DFT results

DFT-PBEsol run on Al2 B4 Ti1 (space group Immm) finished: net magnetization = 0.00 μ_B/atom
DFT (r2SCAN) run on KHoTi2O6 (space group Pbcm) finished: electronic contribution to the dielectric constant = 5.31, lowest zone-center optical phonon frequency = 65 1/cm, max. Gamma-point phonon frequency (incl. LO/TO splitting) = 842 1/cm, average polar-mode frequency ⟨ω⟩ = 154 1/cm
DFT (r2SCAN) run on N2 Sc1 Zr1 (space group I4₁/amd) finished: room-temperature resistivity = 13.1 μΩ-cm
r2SCAN+rVV10 run on CuC₂N₃ (copper(I) dicyanamide) (space group Cmcm) finished: lowest optic-mode frequency ω_opt,min = 15 1/cm, max. Gamma-point phonon frequency (incl. LO/TO splitting) = 2397 1/cm, total hyperbolic bandwidth = 163 1/cm
DFT (r2SCAN) run on Al1 Ga1 H1 La1 (space group P3m1) finished: formation energy from the elements = -0.68 eV per atom
r2SCAN+rVV10 run on SrMgZnTe (space group F-43m) finished: flat-surface solar absorptance = 42 %, localised surface plasmon Q factor (−ε_1/ε_2) for 633 nm light = 0.20, reflectance at 633 nm = 39 %, light transmittance τ_v of a layer of thickness 10 nm under daylight illumination = 41 %, ΔR between polarizations at 633 nm = 0 points
DFT (r2SCAN) run on I1 N1 O2 Ti2 (space group P2₁/m) finished: minimum plasma energy over polarizations = 0.09 eV, flat-surface solar absorptance = 58 %, localised surface plasmon Q factor (−ε_1/ε_2) for 633 nm light = 1.00, reflectance at 633 nm = 50 %, light transmittance τ_v of a layer of thickness 10 nm under daylight illumination = 81 %
DFT-PBEsol run on scheelite-type holmium orthovanadate finished: total (electronic + ionic) dielectric constant = 16.3 [experimental value: HoVO4 (I41/amd): static permittivity = 13.3 (polycrystal, microwave dielectric measurement)]